{"formula": "MgCd5S2Se4", "sg": "P3m1, No. 156", "xc": "PBE+D3", "calculated smallest direct gap [eV]": 1.018}
{"formula": "ZrHf2S6", "sg": "R-3, No. 148", "xc": "PBE+D3(BJ)", "calculated smallest direct gap [eV]": 1.474}
{"formula": "La2YLuO6", "sg": "P3m1", "xc": "HSE06@PBE", "calculated smallest direct gap [eV]": 6.104}
{"formula": "lithia (Li2O)", "sg": "Pn-3m, No. 224", "xc": "DFT-PBE", "calculated smallest direct gap [eV]": 3.416}
{"formula": "cubic barium tin oxide", "sg": "Pm-3m, No. 221", "xc": "GW (G0W0 from PBE)", "calculated smallest direct gap [eV]": 2.560, "expt.": "smallest direct gap 3.57 eV (cubic perovskite, single crystal, 300 K, STEM-EELS)"}
{"formula": "γ-cuprous iodide", "xc": "DFT-PBE", "calculated smallest direct gap [eV]": 1.082, "expt.": "band gap 2.95 eV (sphalerite, 298 K, direct)"}
{"formula": "orthorhombic lead dibromide", "xc": "DFT-HSE06", "calculated smallest direct gap [eV]": 4.188, "expt.": "band gap 4.23 eV (from exciton spectrum)"}
{"formula": "Ga2InScO6", "sg": "R3, No. 146", "case": "(0001)-plane biaxial strain: +2.4%, cell clamped out of plane", "xc": "DFT-r2SCAN", "calculated smallest direct gap [eV]": 2.862}
{"formula": "beta-GaS", "sg": "P63/mmc", "xc": "HSE06@PBE", "calculated smallest direct gap [eV]": 2.446, "expt.": "smallest direct gap 3.05 eV"}
{"formula": "GeHfO3", "sg": "I4/m, No. 87", "case": "under an applied pressure of 0.5 GPa", "xc": "HSE06@PBE", "calculated smallest direct gap [eV]": 3.251}
{"formula": "BaSr2MgGe2O8", "sg": "P-3m1", "xc": "DFT-r2SCAN", "calculated smallest direct gap [eV]": 4.724}
{"formula": "B8N7P", "sg": "Pm, No. 6", "xc": "GFN1-xTB (tight binding)", "calculated smallest direct gap [eV]": 4.191}